Calculated properties

Formula  Space group  System  Functional  Remark  Result  experiment
cubic KTaO3  -  -  LAK  doubtful  reciprocal of the direction-averaged inverse hole effective mass 1.512 mₑ  -
zincblende ZnS  F-43m  +2% biaxial strain in the (001) plane, other dimensions held  DFT-HSE06  -  calculated min. direct gap 3.256 eV  unstrained ZnS (cubic, F-43m): band gap 3.8 eV (single crystal)
AlB2-type YB2  P6/mmm  -  DFT-PBEsol  -  lattice parameter along the a axis 3.273 Å; cell parameter along the c axis 3.823 Å; D_calc 5.174 g/cc; ⟨d_NN⟩ 2.156 Å; mean Y–neighbor distance (12 nearest neighbors) 2.688 Å  a = 3.304, c = 3.843 Å (polycrystal, X-ray diffraction), density 5.05 g/cm³ (AlB2 type, calculated from the unit cell)
L12 Ni3Ge  Pm-3m  +2.4% uniaxial strain along [111], other dimensions held  DFT-PBEsol  -  average electron speed at the Fermi level 1.610 10⁵ m/s; polarization-averaged intraband plasma energy 1.711 eV; in-plane Drude plasma frequency 1.726 eV; Drude ħω_p (c-axis component) 1.679 eV; bulk resistivity × MFP, directional mean 26.44 10⁻¹⁶ Ω m²; ρλ perpendicular to the c-axis 25.77 10⁻¹⁶ Ω m²  -
wurtzite AlN  P63mc  at 4.5 GPa  PBE+D3(BJ)  -  average electron effective mass 0.31 mₑ  -
PbSe2  P42/mnm  -  DFT (LDA)  -  density of states N(E) averaged over approximately E_F ± 0.2 eV 0.894 states/eV per atom  -
Lu2VPO8  I-4m2  -  DFT-PBEsol  -  static dielectric constant 10.5  -
rock-salt HfC  Fm-3m  at 16 GPa  DFT-PBEsol  without LO-TO splitting  highest-frequency Γ mode without LO–TO splitting 503 cm^-1  -